Calculated properties

Crystal & Space group & Case & Functional & Result & expt. \\
\hline
Ni2Si (dinickel silicide) & I4/mmm & on the lattice of Pt2Si & DFT-LDA & electronic DOS in a window of about ±0.2 eV centered on the Fermi energy 0.637 states/eV per atom; average electron speed at the Fermi level 4.858 10⁵ m/s; highest spin moment of any atom 0.000 μB & - \\
ordered SnS1.25Te0.5Se0.25 & - & 2D form & DFT (PBEsol) & electronic DOS in a window of about ±0.2 eV centered on the Fermi energy 0.172 states/eV per atom & - \\
MnS2 & Fd-3m & - & DFT (PBE) & electronic DOS in a window of about ±0.4 eV centered on the Fermi energy 0.292 states/eV per atom; spin polarization around the Fermi energy -12.94 %; G_Hill 22.43 GPa; VRH-averaged elastic modulus E 57.34 GPa; c11 68.17 GPa; c12 30.47 GPa & - \\
ZrAl2CaO6 & R32 & - & r2SCAN meta-GGA & formation enthalpy -3.41 eV/atom & - \\
zinc-blende boron monophosphide & F-43m & -1.5% biaxial strain in the (111) plane & r2SCAN meta-GGA & atomic volume 11.4 A^3/atom & unstrained BP (F-43m): volume 11.77 Å³/atom (diffraction) \\
ordered W0.5Mo0.5O3 & P2_1 & -2.25% uniaxial strain along [010] & PET-MAD-S 1.6 (machine-learned potential) & E_strain 1.342 meV per atom; uniaxial tensile stress (negative in compression) -2.836 GPa & - \\
NbHfC2 & Fd-3m & - & DFT-LDA & electronic DOS in a window of about ±0.4 eV centered on the Fermi energy 0.306 states/eV per atom & - \\
α-quartz silicon(IV) oxide & - & - & DFT (PBE) & total-energy difference E − E_C2221 6.20 meV per atom & - \\
ZrNbSi2O8 & I-4m2 & - & MACE-MPA-0 (machine-learned potential) & c44 89.25 GPa; Poisson's ratio (Hill) 0.309; polycrystalline P-wave velocity 8.251 km s⁻¹; v_t (polycrystal) 4.340 km s⁻¹; Debye characteristic temperature from elastic data 647.5 K & - \\
MnLaSO6 & C2/c & - & PBE+U & highest spin moment of any atom 3.860 μB & - \\
Ti3WHfC5 & R3m & -1.5% biaxial strain in the (0001) plane & DFT (PBE) & ε_⊥ (normal to the (0001) plane) 0.902 % & - \\
ordered Sn0.5Ge0.5Se0.5Te0.5 & Pmn2_1 & -0.75% uniaxial strain along [100] & HSE06@PBE & calculated E_gap 0.59 eV & - \\
ordered PbHf0.5Ti0.5O3 & Pmm2 & - & DFT (PBEsol) & atomic volume 13.4 A^3/atom & - \\
ordered Ta0.5Nb0.5AsP & Cm & - & SevenNet-0 (machine-learned potential) & bulk modulus 142 GPa & - \\
ordered Mg0.25Cd0.5Zn0.25O & Pm & - & DFT (PBEsol) & atomic volume 13.7 A^3/atom & - \\
YInS2Cl2 & - & sheet & HSE06@PBE & calculated E_gap 3.99 eV & - \\